{"formula": "Ti4NiIr3", "sg": "I4/mmm", "xc": "r2SCAN", "net magnetization [μB/atom]": 0.00}
{"formula": "Ti3MnIr2", "sg": "P4/mmm", "xc": "r2SCAN", "net magnetization [μB/atom]": 0.00}
{"formula": "FeGe (iron monogermanide)", "sg": "Pnma, orthorhombic", "xc": "r2SCAN", "net magnetization [μB/atom]": 1.01, "expt.": "FeGe (cubic B20, P213): saturation moment per atom 0.5 μB"}
{"formula": "Ti6In2Ge", "sg": "P-62m, hexagonal", "xc": "r2SCAN", "net magnetization [μB/atom]": 0.00}
{"formula": "NbFeIrPt", "sg": "I-4m2, tetragonal", "xc": "r2SCAN", "net magnetization [μB/atom]": 0.71}
{"formula": "Sc12IrIn3", "sg": "P4/mmm, tetragonal", "xc": "r2SCAN", "net magnetization [μB/atom]": 0.23}
{"formula": "USiSe", "sg": "I4/mmm, tetragonal", "xc": "r2SCAN", "net magnetization [μB/atom]": 0.72}
{"formula": "Ca8MgN4", "sg": "I4/m, tetragonal", "xc": "r2SCAN", "net magnetization [μB/atom]": 0.06}
{"formula": "Cr5Pt3", "sg": "Cmmm, orthorhombic", "xc": "r2SCAN", "net magnetization [μB/atom]": 0.42}
{"formula": "CoMn4O8", "sg": "C2/m, monoclinic", "xc": "r2SCAN+U", "net magnetization [μB/atom]": 1.15}
{"formula": "KAm2NbO6", "sg": "C2/m, monoclinic", "xc": "r2SCAN", "net magnetization [μB/atom]": 0.00}
{"formula": "FeInZrSe3", "sg": "Cmcm", "xc": "r2SCAN", "net magnetization [μB/atom]": 0.00}
{"formula": "FeCoGaAl", "sg": "Pmmm", "xc": "r2SCAN", "net magnetization [μB/atom]": 0.20}
{"formula": "NaAg4F7", "sg": "P1", "xc": "r2SCAN", "net magnetization [μB/atom]": 0.00}
{"formula": "Ba2CaBi2CuF14", "sg": "C2/c, monoclinic", "xc": "r2SCAN", "net magnetization [μB/atom]": 0.05}
{"formula": "La5Al2Sb", "sg": "I4/mcm, tetragonal", "xc": "r2SCAN", "net magnetization [μB/atom]": 0.12}
{"formula": "CeAm3As4", "sg": "Cmmm, orthorhombic", "xc": "r2SCAN+rVV10", "net magnetization [μB/atom]": 2.38}
{"formula": "Mn4Pt15Al", "sg": "P4/mmm, tetragonal", "xc": "r2SCAN", "net magnetization [μB/atom]": 0.91}
{"formula": "Sc11Ag4Al9", "sg": "Cmmm, orthorhombic", "xc": "r2SCAN", "net magnetization [μB/atom]": 0.00}
{"formula": "Ba2FeS3", "sg": "Pnma", "xc": "r2SCAN+rVV10", "net magnetization [μB/atom]": 0.00}
{"formula": "Mg3Fe4V6O24", "sg": "P-1", "xc": "r2SCAN+U", "net magnetization [μB/atom]": 0.00}
{"formula": "YScTe2", "sg": "Imm2, orthorhombic", "xc": "r2SCAN+rVV10", "net magnetization [μB/atom]": 0.44}
{"formula": "La5CoIn2", "sg": "Pbam", "xc": "r2SCAN", "net magnetization [μB/atom]": 0.00}
{"formula": "FeV2Se4", "sg": "C2/m, monoclinic", "xc": "r2SCAN", "net magnetization [μB/atom]": 0.00}
{"formula": "Mg14NiCoO16", "sg": "Pmmm, orthorhombic", "xc": "r2SCAN+U", "net magnetization [μB/atom]": 0.00}
{"formula": "V3SnC", "sg": "Cmcm", "xc": "r2SCAN", "net magnetization [μB/atom]": 0.00}
{"formula": "ZnPuO4", "sg": "Pnc2, orthorhombic", "xc": "r2SCAN", "net magnetization [μB/atom]": 0.33}
{"formula": "CeAuCd", "sg": "P-62m", "xc": "r2SCAN", "net magnetization [μB/atom]": 0.40}
{"formula": "MnCu4Ga", "sg": "Cmmm", "xc": "r2SCAN", "net magnetization [μB/atom]": 0.64}
{"formula": "Pa2O4F", "sg": "R-3m, rhombohedral", "xc": "r2SCAN", "net magnetization [μB/atom]": 0.14}
{"formula": "Co6GeSi", "sg": "P4/mmm", "xc": "r2SCAN", "net magnetization [μB/atom]": 1.11}
{"formula": "W2NiPt8", "sg": "C2/m, monoclinic", "xc": "r2SCAN", "net magnetization [μB/atom]": 0.09}